First-principles data

Calculations on orthorhombic Cr5 Re1 in Cmmm with revTPSS (remark: doubtful: it includes the strain energy of another functional's geometry) yield a formation enthalpy of 0.04 eV/atom.
With rev-vdW-DF2, we obtain for monoclinic S1 Se5 W3 in Cm a formation enthalpy of -0.62 eV/atom.
Calculations on orthorhombic Cr1 Mg1 O3 in Cmcm with r2SCAN yield a formation enthalpy of -2.34 eV/atom.
With PBEsol, we obtain for cubic N12 P6 S1 Zn4 in I4̄3m a formation enthalpy of -0.66 eV/atom.
Calculations on monoclinic Co3 Mn1 Ni2 in C2/m with MACE-MPA-0 (machine-learned potential) yield a formation enthalpy of 0.03 eV/atom.
Calculations on hexagonal Mo1 Se4 Te2 W2 in P6̄m2 with r²SCAN+rVV10 yield a formation enthalpy of -0.47 eV/atom.
With PET-OMAD-S (machine-learned potential), we obtain for W5P4 in I4/m a formation enthalpy of -0.36 eV/atom.
With r2SCAN, we obtain for rhombohedral As1 Cd1 Ga1 Se1 in R3m a formation enthalpy of -0.56 eV/atom.
With PBEsol, we obtain for tetragonal Ge3 Mg1 Ni4 Y2 in P4̄m2 a formation enthalpy of -0.66 eV/atom.
Calculations on Bi2WO6 in Aea2 with PBEsol yield a formation enthalpy of -1.79 eV/atom. As measured, Bi2WO6 (Pca21) has a formation enthalpy of -1441 kJ/mol, or -1.659 eV/atom (oxide-melt solution calorimetry).
Calculations on PbCd3S3Te in R3m with PBEsol+D3 (remark: doubtful: it includes the strain energy of another functional's geometry) yield a formation enthalpy of -0.50 eV/atom.
Calculations on cubic Hf1 Mn1 Pt1 Rh1 in F4̄3m with LAK (remark: doubtful: it includes the strain energy of another functional's geometry) yield a formation enthalpy of -0.88 eV/atom.